Simulation summary

optB88-vdW run on Cu₂Li₂SeTe [P4mm], neutral Vac_Te, 24-atom cell finished: calculated widest gap near the Fermi level = 0.836 eV, calculated gap between filled and empty levels = 0.836 eV
PBE+D3(BJ) run on BiSb₃Se₂Te₄ [Cm], neutral Vac_Sb (site 3 of 3), 30-atom cell finished: calculated widest gap near the Fermi level = 0.353 eV, calculated gap between filled and empty levels = 0.000 eV
PBE run on HfZr3O8 [Amm2] finished: calculated widest gap near the Fermi level = 4.117 eV, calculated gap between filled and empty levels = 4.117 eV
HSE06 run on rhombohedral alite (Ca₃O₅Si), N_O (site 6 of 9), 1 in 15 finished: calculated widest gap near the Fermi level = 4.218 eV, calculated gap between filled and empty levels = 0.000 eV, net spin moment of the cell = 1 μB, largest spin moment on one atom = 0.547 μB
LDA run on BiGeSbSe₄, Mg_Sb in a sheet, 1 in 4 finished: calculated widest gap near the Fermi level = 0.441 eV, calculated gap between filled and empty levels = 0.000 eV
optB86b-vdW run on Al₃InN₄ [P3m1] finished: calculated widest gap near the Fermi level = 1.443 eV, calculated gap between filled and empty levels = 1.443 eV
HSE06@PBE run on rocksalt CdS, neutral Sᵢ, 32-atom cell finished: calculated widest gap near the Fermi level = 1.040 eV, calculated gap between filled and empty levels = 1.040 eV; vs expt.: undoped CdS (P63mc): band gap 2.42 eV
HSE06@PBE run on Bi₂CaMg₂ [P3̄m1] finished: calculated widest gap near the Fermi level = 1.145 eV, calculated gap between filled and empty levels = 1.145 eV
PBE0@PBE run on Ge₂N₈Si₂SnZr [Pm] finished: calculated widest gap near the Fermi level = 3.768 eV, calculated gap between filled and empty levels = 3.768 eV
r²SCAN0 run on GaAl3O6 [R3] finished: calculated widest gap near the Fermi level = 7.641 eV, calculated gap between filled and empty levels = 7.641 eV; vs expt.: GaAl3O6 (alloy, R-3c): band gap 7.88 eV (film, XPS energy-loss onset)
r2SCAN run on 3C-CSi [F4̄3m] finished: calculated widest gap near the Fermi level = 1.734 eV, calculated gap between filled and empty levels = 1.734 eV; vs expt.: band gap 2.2 eV (3C, 298 K)
PBE run on Al₃LuO₆ [Cm] finished: calculated widest gap near the Fermi level = 4.018 eV, calculated gap between filled and empty levels = 4.018 eV
PBEsol run on AlAsGaInP₂ [Cm], Te_P (next to 2 Al and 2 Ga), 1 in 12 finished: calculated widest gap near the Fermi level = 0.869 eV, calculated gap between filled and empty levels = 0.000 eV
PBE run on AsBeLi [P4/nmm], neutral Vac_Li, 48-atom cell finished: calculated widest gap near the Fermi level = 1.069 eV, calculated gap between filled and empty levels = 0.000 eV
PBE0 run on SrCaAu4O8 [I-4], Cl substituting for O (site 2 of 2), 6.25% Cl finished: calculated widest gap near the Fermi level = 2.025 eV, calculated gap between filled and empty levels = 0.000 eV, net spin moment of the cell = 0.997 μB, largest spin moment on one atom = 0.324 μB
HSE06+D3(BJ) run on CGa₂S [P3m1], neutral Vac_Ga (4-fold site), under +2% of biaxial strain in the (0001) plane (on the ordered crystal's own axes), 36-atom cell finished: calculated widest gap near the Fermi level = 1.239 eV, calculated gap between filled and empty levels = 0.387 eV, largest spin moment on one atom = 0.572 μB
HSE06@PBE run on LiPbOI [C2/m], neutral I interstitial, 24-atom cell finished: calculated widest gap near the Fermi level = 1.974 eV, calculated gap between filled and empty levels = 0.866 eV, net spin moment of the cell = 0.999 μB, largest spin moment on one atom = 0.189 μB
HSE06 run on CdZnSnO4 [Imma], neutral Cd-on-Sn antisite, 28-atom cell finished: calculated widest gap near the Fermi level = 1.228 eV, calculated gap between filled and empty levels = 0.000 eV, net spin moment of the cell = 2 μB, largest spin moment on one atom = 0.409 μB
PBE run on HfO₄Zr [P4̄m2], neutral Vac_Hf, 24-atom cell finished: calculated widest gap near the Fermi level = 3.087 eV, calculated gap between filled and empty levels = 0.142 eV
AM05 run on Ba₂HfO₆Zr [P4/mmm], Cl_O (next to 2 Hf), 1 in 18 finished: calculated widest gap near the Fermi level = 3.041 eV, calculated gap between filled and empty levels = 0.000 eV
r2SCAN run on GeO₈Si₃ [Cmmm], neutral Vac_O (site 3 of 3), 24-atom cell finished: calculated widest gap near the Fermi level = 2.953 eV, calculated gap between filled and empty levels = 2.953 eV
HSE06@PBE run on Pb₆S₅Se [P2/m] finished: calculated widest gap near the Fermi level = 0.737 eV, calculated gap between filled and empty levels = 0.737 eV
optB88-vdW run on Ca2SeTe [R-3m], As substituting for Se, 1 in 7 (remark: doubtful: the moment doesn't fit the electron count, so bands are partly filled on this k-mesh) finished: calculated widest gap near the Fermi level = 1.681 eV, calculated gap between filled and empty levels = 0.000 eV
r2SCAN run on orthorhombic GeS [Pnma], I substituting for S, 1 in 16 finished: calculated widest gap near the Fermi level = 1.199 eV, calculated gap between filled and empty levels = 0.000 eV; vs expt.: undoped GeS (Pnma): band gap 1.65 eV
PBE0@PBE run on O₈SiSn₃ [Cmmm] finished: calculated widest gap near the Fermi level = 3.469 eV, calculated gap between filled and empty levels = 3.469 eV
HSE06@PBE run on SSb₂SeTe [R3m] finished: calculated widest gap near the Fermi level = 0.280 eV, calculated gap between filled and empty levels = 0.280 eV
PBE run on GeMg₂O₆Si [R3], neutral Vac_O (site 1 of 2), 40-atom cell finished: calculated widest gap near the Fermi level = 2.954 eV, calculated gap between filled and empty levels = 2.954 eV
HSE03 run on Al₅InN₆ [R3], neutral Vac_Al (site 1 of 3), 24-atom cell finished: calculated widest gap near the Fermi level = 1.661 eV, calculated gap between filled and empty levels = 0.241 eV, net spin moment of the cell = 3 μB, largest spin moment on one atom = 0.536 μB
MS2 run on AlBN₂ [Cm], neutral Oᵢ, 32-atom cell finished: calculated widest gap near the Fermi level = 2.532 eV, calculated gap between filled and empty levels = 2.532 eV
r2SCAN run on In3Al5P8 [Cm], neutral In interstitial, 32-atom cell (remark: doubtful) finished: calculated widest gap near the Fermi level = 0.293 eV
HSE06@PBE run on SnSi3O8 [Cmmm], Ge substituting for Si (site 2 of 2), 1 in 6 finished: calculated widest gap near the Fermi level = 4.983 eV, calculated gap between filled and empty levels = 4.983 eV
LDA run on SbSI [Pnma], Br substituting for I, 1 in 8 finished: calculated widest gap near the Fermi level = 1.407 eV, calculated gap between filled and empty levels = 1.407 eV; vs expt.: undoped SbSI (Pnma): band gap 1.9 eV (powder, room-temperature diffuse reflectance)